Formula & Space group & System & Theory & Cell volume per atom [A^3/atom] & experimental value \\
\hline
trigonal CdFMgN & P3m1, No. 156 & - & DFT (LDA) & 15.0 & - \\
NaCl-type SSr & - & - & DFT (LDA) & 25.8 & volume = 27.26 Å³/atom (diffraction) \\
orthorhombic Al4Co2PtRu & Cmmm, No. 65 & -1.5% biaxial strain in the (001) plane & DFT (LDA) & 12.0 & - \\
1T-SSeSn & - & -0.75% biaxial strain in the (0001) plane & PET-MAD-S 1.6+D3(BJ) (machine-learned potential) & 24.2 & - \\